Simulation summary

DFT (PBEsol) run on Mg3Pd4As (C2/m) finished: volume = 15 Å3/atom
DFT (PBEsol) run on Ag4Al3GaS8 (C2, no. 5) (remark: doubtful: it relaxed to a cell whose proportions differ from the given one's by over 8%) finished: volume = 21 Å3/atom
PET-OMat-S (machine-learned potential) run on Au3Ge2 (P-1) finished: volume = 20 Å3/atom
r2SCAN+D3(BJ) run on hafnium diselenide (C2/m, no. 12) finished: volume = 26 Å3/atom
SevenNet-0 (machine-learned potential) run on ordered Al0.5Ga1.5S3 (Cm, no. 8) finished: volume = 25 Å3/atom
EAM (force field) run on ZrTaCo4 (F-43m, no. 216) finished: volume = 13 Å3/atom
HSEsol run on CsK2I2Br (Cmmm) finished: volume = 46 Å3/atom
DFT (PBEsol) run on HgZn2S2Te (Imm2, no. 44) finished: volume = 24 Å3/atom
rev-vdW-DF2 run on Zr2Ti2Se5S3 (Cm) finished: volume = 23 Å3/atom
PET-OMat-S (machine-learned potential) run on Ta4C5 (I4/m, no. 87) finished: volume = 12 Å3/atom
PET-OMAD-S (machine-learned potential) run on Au3SnSb2 (Fmmm, no. 69) finished: volume = 23 Å3/atom
SevenNet-0 (machine-learned potential) run on Zr2CoPtCu2Al2 (P-4m2, no. 115) finished: volume = 15 Å3/atom
DFT (PBEsol) run on Zr5Sc3Si (Fmm2) finished: volume = 21 Å3/atom
optPBE-vdW run on Ga2Al10AsP7Sb4 (Cm, no. 8) finished: volume = 24 Å3/atom
DFT (PBEsol) run on BaSr2Ag3O6 (C2/m, no. 12) finished: volume = 15 Å3/atom
hybrid DFT (HSE06) run on ScCuOS (P4/nmm) finished: volume = 14 Å3/atom
DFT (r2SCAN) run on Na5AuCl4 (C2/m, no. 12) finished: volume = 23 Å3/atom
PET-MAD-S 1.6 (machine-learned potential) run on BaPtPdIn2 (P4/nmm) finished: volume = 25 Å3/atom
DFT (r2SCAN) run on ordered Hf2.5Zr0.5Fe (Cm, no. 8) finished: volume = 19 Å3/atom
HSE06+D3 run on NbSe2I2 (C2/m) finished: volume = 30 Å3/atom
SevenNet-0+D3(BJ) (machine-learned potential) run on BaAl2O4 (P6322) finished: volume = 15 Å3/atom; vs measured: volume = 14.82 Å³/atom (diffraction)
DFT (r2SCAN) run on LaAu2Ge2 (Fmmm, no. 69) finished: volume = 21 Å3/atom
MACE-MPA-0 (machine-learned potential) run on Al2GeO5 (Cmcm, no. 63) finished: volume = 10 Å3/atom
MACE-MPA-0 (machine-learned potential) run on Zr4FeCo3 (I4/mmm, no. 139) finished: volume = 16 Å3/atom
PET-MAD-S 1.6 (machine-learned potential) run on Al5NP4 (Imm2, no. 44) finished: volume = 18 Å3/atom
DFT (r2SCAN) run on BaNiO2 (P3121, no. 152) finished: volume = 16 Å3/atom; vs measured: BaNiO2 (Cmcm): volume = 15.66 Å³/atom (diffraction)
DFT (r2SCAN) run on Hf3ZrPt4Pd8 (I4/mmm, no. 139) finished: volume = 16 Å3/atom
MACE-MPA-0+D3(BJ) (machine-learned potential) run on ZnAl2Se4 (Fd-3m) finished: volume = 21 Å3/atom; vs measured: ZnAl2Se4 (I-4): volume = 23.58 Å³/atom (diffraction)
PET-OMat-S (machine-learned potential) run on Ca3Au6Si5Ge (Fmm2, no. 42) finished: volume = 20 Å3/atom
DFT (r2SCAN) run on Sc6SnPbS (P3m1) finished: volume = 22 Å3/atom
vdW-DF run on RbAgAu2Se2 (C2/m, no. 12) (remark: doubtful: it relaxed to a cell whose proportions differ from the given one's by over 8%) finished: volume = 31 Å3/atom
DFT (PBEsol) run on D019 Fe3Ga (P63/mmc, no. 194) finished: volume = 12 Å3/atom; vs measured: Fe3Ga (Pm-3m): volume = 12.45 Å³/atom (diffraction)